Simulation summary

When Pb3SnTeS3 (P4/mmm) is calculated with MACE-MPA-0 (machine-learned potential), the volume is 29 A^3/atom. We ran GGA-PBE on hexagonal FeSe (P63/mmc) and found that its volume is 16 A^3/atom. In experiments on FeSe (P63/mmc), the volume is 17.02 Å³/atom (diffraction). We ran GGA-PBE on hexagonal Hf3Rh3SiGe2 (#174) and found that its volume is 16 A^3/atom. When Hf2VSe6 (C2/m) is calculated with PBE+D3(BJ), the volume is 22 A^3/atom.